Crystal  Space group  System  Functional  Remark  Result  measured
AlB2-type vanadium diboride  -  -  SCAN  -  volume per atom 7.7 Å³/atom  volume = 7.82 Å³/atom (diffraction)
413 MAX phase AlTi4N3  -  -  r²SCAN+D3  -  a-axis length 2.966 angstrom; cell parameter along the c axis 23.285 angstrom  a = 2.988 Å (powder, X-ray diffraction)
layered lithium cobalt dioxide  -  -  HSE06  without LO-TO splitting  highest Γ-point phonon frequency 632 cm-1  highest zone-centre phonon = 595 cm⁻¹ (rhombohedral layered, Raman spectroscopy)
xenotime thulium(III) phosphate  -  -  revPBE+D3  -  ΔEf -3.02 eV per atom  formation enthalpy = -1965 kJ/mol (powder, 298.15 K, oxide-melt solution calorimetry)
CaZn2N2  P-3m1  -  r²SCAN  -  volume per atom 12.3 Å³/atom  -
B2 cobalt monoaluminide  Pm-3m  -  optB88-vdW  -  net magnetic moment μ 0.00 μ_B/atom  -
cubic perovskite caesium tin chloride  -  -  GGA-PBE  -  ΔEf -1.49 eV per atom  -
Mg2Cu  Fddd  -  AM05  -  a-axis length 5.230 angstrom; cell parameter along the b axis 8.928 angstrom; cell parameter along the c axis 18.206 angstrom  a = 5.284, b = 9.07, c = 18.25 Å (diffraction, on the paper's own axes)
CrF3  R-3c  -  GGA-PBE  -  ΔEf -2.65 eV per atom  formation enthalpy = -1159 kJ/mol (hexagonal, 298 K)
cubic strontium difluoride  Fm-3m  -  r²SCAN  without LO-TO splitting  highest Γ-point phonon frequency 288 cm-1  highest zone-centre phonon = 383 cm⁻¹ (fluorite, 300 K)
cubic iron monogermanide  -  -  GGA-PBE  -  spin magnetic moment of Fe 1.15 Bohr magnetons  ordered moment = 1 μB (cubic B20, for Fe, quoted from earlier work)
CsYCdSe3  Cmcm  after r2SCAN+rVV10 structural relaxation  PBEsol-1/2  -  computed band gap Eg 3.50 eV  optical gap = 2.54 eV (for light along the 11.1 Å axis, at an unstated temperature, by optical absorption, on a single crystal)
hcp technetium  -  -  B3LYP  -  volume per atom 14.5 Å³/atom  volume = 14.30 Å³/atom (diffraction)
Y3Fe5O12  Ia-3d  -  B3LYP  of the electrons alone, at long wavelengths  index of refraction (n) 2.20; birefringence Δn 0.000  refractive index = 2.22 (single crystal, at 1153 nm)
VMoO5 (vanadyl molybdate)  P4/n  -  HSE06+D3  D3 may have made this false  computed band gap Eg 3.25 eV  optical gap = 0.9 eV (direct allowed plot, lower of two edges, photoacoustic spectroscopy)
GaV4S8  F-43m  -  r²SCAN0  -  computed smallest direct gap 2.58 eV  band gap = 0.26 eV (cubic lacunar spinel, single crystal, 300 K, infrared reflectivity)